DFT (r2SCAN) predicts that K3Fe2GaO6 (potassium iron gallium oxide) (space group No. 4) has a cell volume per atom of 15.7 Å3/atom.

DFT (r2SCAN) predicts that Co2Zr2TaN5 (cobalt zirconium tantalum nitride) (space group No. 164) has a cell volume per atom of 11.6 Å3/atom.

DFT (r2SCAN) predicts that AgInCr4Se8 (silver indium chromium selenide) (space group No. 216) has a cell volume per atom of 22.4 Å3/atom.

DFT (r2SCAN) gives MgAl2O4 (space group Pc) a cell volume per atom of 12.2 Å3/atom. Experimentally, MgAl2O4 (Fd-3m) has a volume of 9.42 Å³/atom (diffraction).

DFT (r2SCAN) gives MnZr3N5 (space group P21/m) a cell volume per atom of 13.4 Å3/atom.

DFT (r2SCAN) predicts that Hf4NiB (hafnium nickel boride) (space group No. 12) has a cell volume per atom of 17.1 Å3/atom.

r2SCAN+U gives ZrTi2O5 (zirconium titanium oxide) (space group No. 36) a cell volume per atom of 12.9 Å3/atom.

r2SCAN+rVV10 predicts that RuIrO5 (space group P-1) has a cell volume per atom of 10.4 Å3/atom.

r2SCAN+rVV10 gives PbPoSr3Te3 (space group No. 221) a cell volume per atom of 37.1 Å3/atom.

r2SCAN+rVV10 gives GeSb2Se5 (space group C2/m) a cell volume per atom of 28.1 Å3/atom.

r2SCAN+rVV10 predicts that PdGaS3 (palladium gallium sulfide) (space group No. 58) has a cell volume per atom of 21.9 Å3/atom.

DFT (r2SCAN) predicts that CuZn3O3 (space group Pm) has a cell volume per atom of 11.9 Å3/atom.